Formula; Space group; System; Theory; Remark; Result; measured
tetragonal Na2BaPtO4; No. 119; -; HSE06 hybrid DFT; -; E_form -1.36 eV/atom; -
tetragonal In2OTe2; No. 109; -; r2SCAN+D3(BJ); doubtful; hole effective mass (harmonic mean over directions) 0.248 m_0; -
wolframite-type NiMoO4; P2/c; -2% biaxial strain in the (001) plane; MACE-MPA-0+D3(BJ) (machine-learned potential); not the ground state; "strain energy Es 7.885 meV/atom; mean biaxial stress (tension positive) -6.039 GPa"; -
hexagonal Co6ZnGaSn4; No. 191; in the Co6ZnGaGe4 lattice; GGA-PBEsol; -; net magnetic moment μ 0.07 Bohr magnetons per atom; -
ThSi2-type yttrium disilicide; No. 141; biaxial ε∥ = +3%, (110) plane; GGA-PBEsol; without LO-TO splitting; highest optical phonon frequency at Γ 411 1/cm; -
tetragonal Al4PNSb2; No. 115; -; GGA-PBEsol; -; E_form -0.21 eV/atom; -
tetragonal Ca4GeS5; No. 79; at 2 GPa; DFT-LDA; -; cell volume per atom 20.7 Å³/atom; -
MoPt2-type WPt2; -; biaxial ε∥ = +2%, (001) plane; r2SCAN+D3(BJ)-ATM; -; cell volume per atom 15.5 Å³/atom; -
monoclinic InGa2NAs2; No. 8; -; HSE12; -; calculated band gap 0.00 eV; -
trigonal YSc3In2N6; No. 156; biaxial ε∥ = +4.5%, (10-10) plane; HISS; -; lowest zone-center optical phonon frequency (negative if imaginary) 52.13 1/cm; -
tetragonal BaCu2P2; No. 139; -; HSE06 hybrid DFT; -; calculated band gap 0.00 eV; -
monoclinic K2AuCuS2; No. 12; -; SevenNet-l3i5 (machine-learned potential); -; cell volume per atom 30.5 Å³/atom; -
tetragonal RhCu7; No. 123; -; DFT-LDA; -; calculated band gap 0.00 eV; -
trigonal MgHg2Zn5Te8; No. 156; -; GGA-PBEsol; -; cell volume per atom 30.2 Å³/atom; -
monoclinic SrGeSe2; No. 8; -; HSE06 hybrid DFT; -; Ge-site bond length averaged over the 6 nearest neighbours 3.085 Å; -
trigonal Cd3HgS2Te2; No. 156; uniaxially strained by +2% along [0001]; r2SCAN meta-GGA; -; "lattice parameter a 4.371 Å; c-axis length 14.71 Å; D_calc 5.847 g/cc; mean nearest-neighbour distance 2.637 Å; shortest Cd–X distance (X in the first shell) 2.557 Å; largest Cd–ligand distance in the first coordination shell 2.870 Å"; -
orthorhombic Li3Nb3FeOs2Sn3; No. 44; -; r2SCAN meta-GGA; doubtful; effective mass of electrons 0.39 m_0; -
cubic IrRhCdPb; No. 216; -; OFR2; -; cell volume per atom 17.2 Å³/atom; -
hexagonal Zr4InSnN2; No. 187; -; GGA-PBEsol; -; E_form -1.25 eV/atom; -
Cu2SnTe3; Imm2; -; r2SCAN meta-GGA; -; "lattice parameter a 4.362 Å; lattice constant b 12.98 Å; c-axis length 6.081 Å; D_calc 6.061 g/cc; mean nearest-neighbour distance 2.610 Å; shortest Te–X distance (X in the first shell) 2.571 Å"; "a = 4.274, b = 12.833 Å (powder XRD, on the paper's own axes); Cu2SnTe3 (cubic, F-43m): density = 6.28 g/cm³ (calculated from X-ray cell)"
tetragonal Sc2Zr2FeRuCo2; No. 107; +2.4% biaxial (001) strain at constant perpendicular cell length; GGA-PBEsol; -; "density of states within about 0.2 eV of the Fermi energy 0.422 states/eV per atom; strain energy Es 20.25 meV/atom; mean biaxial stress (tension positive) 8.326 GPa"; -
RuTiAl; I4mm; +6.75% shear strain between [110] and [001]; LAK; -; net magnetic moment μ 0.32 Bohr magnetons per atom; -
tetragonal ZrPtO4; No. 109; -; GGA-PBEsol; -; effective mass of electrons 1.14 m_0; -
OBr2; I41/amd; -; HSE06+D3(BJ); -; lowest zone-center optical phonon frequency (negative if imaginary) 35.06 1/cm; -
tetragonal Nb3TiMo4; No. 123; -; GGA-PBEsol; -; lowest zone-center optical phonon frequency (negative if imaginary) 57.75 1/cm; -
orthorhombic InGa4As4P; No. 44; -; DFT-LDA; -; cell volume per atom 22.9 Å³/atom; -
orthorhombic Ba4Mg2PtAuSn4; No. 44; -; r2SCAN+SOC; -; E_form -0.69 eV/atom; -
trigonal Sr2TeI2; No. 164; -; rVV10; without LO-TO splitting; highest optical phonon frequency at Γ 149 1/cm; -
HfSiO4; I41/amd; +2% biaxial strain in the (110) plane; vdW-DF-cx; without LO-TO splitting; highest optical phonon frequency at Γ 983 1/cm; unstrained HfSiO4 (I41/amd): highest zone-centre phonon = 1018 cm⁻¹ (Raman spectroscopy)
triclinic CsTaOBrCl3; No. 1; -; PET-OMAD-S (machine-learned potential); -; "VRH shear modulus G 8.26 GPa; modulus of elasticity (Hill average) 20.08 GPa; Poisson's ratio (Hill) 0.215; polycrystalline longitudinal sound velocity 2.303 km/s; polycrystalline transverse sound velocity 1.387 km/s; Debye temperature derived from elastic moduli 149.5 K"; -
monoclinic HfZr2Ti6CN2; No. 8; -; HSE03; -; calculated band gap 0.00 eV; -
trigonal ZnAl2SnO6; No. 164; -; HSE06+D3(BJ); -; effective mass of electrons 0.46 m_0; -